crystal & symmetry & system & functional & remark & result & measured \\
\hline
Hg2Zn3S2Te3 & R3m & -0.5% (10-10) biaxial strain & PBEsol & - & energy relative to the unstrained cell 0.295 meV/atom; mean in-plane stress, positive in tension -0.383 GPa & - \\
Pd2Cu2Sn & I4mm & in the Au2Cu2Sn lattice & LDA & - & calculated band gap 0.00 eV & - \\
Mo3W & Pm-3n & - & LDA & - & density of states within about 0.2 eV of the Fermi level 0.586 states/eV per atom & - \\
Zr3S3Se2Te & P3m1 & -1.6% (0001) biaxial strain & LDA & - & volume 22.5 Å³ per atom & - \\
FeGa & P6/mmm & - & HSE06 & - & lowest optical phonon at the zone centre (negative if imaginary) 52.54 cm⁻¹ & - \\
CdIn2GeSbAs3 & Cm & - & LDA & - & formation energy -0.09 eV per atom & - \\
As2GaN3 & P3m1 & - & HISS & doubtful: it relaxed to a cell whose proportions differ from the given one's by over 8% & volume 17.8 Å³ per atom & - \\
In3BN2P2 & P-4m2 & -1.5% (001) biaxial strain & HISS+SOC & - & volume 16.1 Å³ per atom & - \\
RbBrF2 & R-3m & -0.75% biaxial strain in the (0001) plane & vdW-DF-cx & - & lowest optical phonon at the zone centre (negative if imaginary) 82.86 cm⁻¹ & - \\
TaRuPt4 & F-43m & on the lattice of TaRuNi4 & HSE06 & - & density of states within about 0.2 eV of the Fermi level 0.505 states/eV per atom & - \\
molybdenum diphosphide & Cmc2_1 & under +4.5% shear between [001] and [010] & r2SCAN & - & density of states within about 0.2 eV of the Fermi level 0.163 states/eV per atom; Drude plasma energy (mean over directions) 2.143 eV; resistivity times mean free path, ρλ (mean over directions) 45.81 10⁻¹⁶ Ω m²; energy relative to the unstrained cell 14.56 meV/atom; shear stress 6.997 GPa & - \\
YIr2Sn & I4/mmm & - & HSE06 & - & formation energy -0.69 eV per atom & - \\
Ba2SrMn2O8 & R-3m & +1.5% (0001) biaxial strain & r2SCAN & without LO-TO splitting & highest zone-center phonon frequency 875 cm⁻¹ & - \\
TaMoNiAl & F-43m & - & EAM (force field) & without LO-TO splitting & highest zone-center phonon frequency 237 cm⁻¹ & - \\
rutile tin dioxide & P4_2/mnm & -0.75% (100) biaxial strain & r2SCAN & without LO-TO splitting & highest zone-center phonon frequency 769 cm⁻¹ & unstrained SnO2 (rutile, P42/mnm): highest zone-centre phonon 776 cm⁻¹ (B2g Raman) \\
BiGa2Al3As6 & P3m1 & in the InGa2Al3As6 lattice & GFN1-xTB (tight binding) & without LO-TO splitting & highest zone-center phonon frequency 371 cm⁻¹ & - \\
Cd4Zn3S5Te2 & R3m & -1% biaxial strain in the (0001) plane & r2SCAN & - & energy relative to the unstrained cell 1.507 meV/atom; mean in-plane stress, positive in tension -0.961 GPa & - \\
NbPtSi & Pnma & - & PBEsol & - & elastic Debye temperature 383.4 K & - \\
ordered Rb2Te0.5Se0.5 & P4/mmm & - & r²SCAN+D4 & - & formation energy -1.21 eV per atom & - \\
cubic zirconium nitride & - & -2.4% (111) biaxial strain & LAK & - & volume 12.1 Å³ per atom & unstrained ZrN (Fm-3m): volume 11.99 Å³/atom (diffraction) \\
In2SeCl4 & I4/mmm & - & rev-vdW-DF2 & without LO-TO splitting & highest zone-center phonon frequency 247 cm⁻¹ & - \\
yttrium orthovanadate & I4_1/amd & under +1.5% shear between [001] and [100] & HSE06 & - & lowest optical phonon at the zone centre (negative if imaginary) 105.0 cm⁻¹ & - \\
Fr2MnI2Cl4 & I4/mmm & -0.5% (001) biaxial strain & r2SCAN & - & lowest optical phonon at the zone centre (negative if imaginary) 31.81 cm⁻¹ & - \\
Sr2MnTeO6 & I4/m & - & HSE06 & not the ground state & largest spin moment on one atom 4.402 μB & - \\